1. In4P2AsSb (space group P-4m2), +0.75% biaxial strain in the (001) plane: MACE-MPA-0 (machine-learned potential) (remark: without LO-TO splitting) top zone-centre optical mode 292 cm-1
2. In2GaSb2As (space group Cm): revPBE+D3(BJ) (remark: doubtful: the pseudopotential, basis or grid may have caused an error; without LO-TO splitting) top zone-centre optical mode 255 cm-1
3. cubic BaSnO3, -0.5% uniaxial strain along [001]: PBE0@PBE calculated energy band gap 2.75 eV [lab value: unstrained BaSnO3 (perovskite, Pm-3m): band gap 3.1 eV]
4. KCoNiIn9 intermetallic (space group No. 187), +2.4% biaxial strain in the (10-10) plane, other dimensions held: DFT (PBE) E_strain 8.366 meV per atom, average in-plane stress (σxx + σyy)/2 (tensile > 0) 2.126 GPa
5. GeBi2S2Te2, sheet, +3.2% uniaxial strain in its plane, at right angles to a shortest lattice vector: WC (remark: doubtful) E_vac − E_CBM 4.80 eV
6. CsNaClI (space group No. 160): DFT-LDA V/N 33.8 A^3/atom
7. In3GaP4 (space group I-43m): DFT-LDA DOS within ~0.2 eV of EF 0.388 states/eV per atom
8. CsGeI2Br (space group No. 47), -1% biaxial strain in the (001) plane: r2SCAN meta-GGA (remark: doubtful) effective mass of electrons 0.20 m_0
9. CaI2 (calcium iodide), freestanding sheet: PW91 calculated energy band gap 3.92 eV
10. YCd3 intermetallic (space group No. 225), at 3 GPa: DFT (PBEsol) V/N 21.0 A^3/atom [lab value: YCd3 (Fm-3m) at ambient pressure: volume 25.45 Å³/atom (diffraction)]
11. Sn3SiO8 (space group Immm): DFT (PBE) V/N 11.4 A^3/atom
12. ferroelectric LiTaO3, -1% uniaxial strain along [11-20]: DFT (PBEsol) lattice constant a 5.137 Å, c 13.82 Å, density ρ 7.485 g/cm³, mean NN distance 1.939 Å, minimum distance from O to its nearest neighbors 1.917 Å, maximum first-shell bond length around oxygen 2.286 Å [lab value: unstrained LiTaO3 (R3c): a = 5.154, c = 13.783 Å (single crystal), density 7450 kg/m³ (single crystal, trigonal 3m)]
13. PtIn2 intermetallic (space group No. 225), +2% biaxial strain in the (001) plane: PET-OMat-S (machine-learned potential) E_strain 5.102 meV per atom, average in-plane stress (σxx + σyy)/2 (tensile > 0) 1.832 GPa
14. ordered Sn0.2Si0.8C (space group No. 119): DFT (PBE) (remark: doubtful: it includes the strain energy of another functional's geometry) formation energy per atom 0.03 eV/atom
15. ZnCu3O4 (space group I4mm): DFT-LDA DOS within ~0.2 eV of EF 0.388 states/eV per atom
16. Ru6Ir intermetallic (space group No. 164), +1.6% biaxial strain in the (10-10) plane: DFT (PBEsol) DOS within ~0.4 eV of EF 0.858 states/eV per atom, E_strain 14.40 meV per atom, average in-plane stress (σxx + σyy)/2 (tensile > 0) 10.81 GPa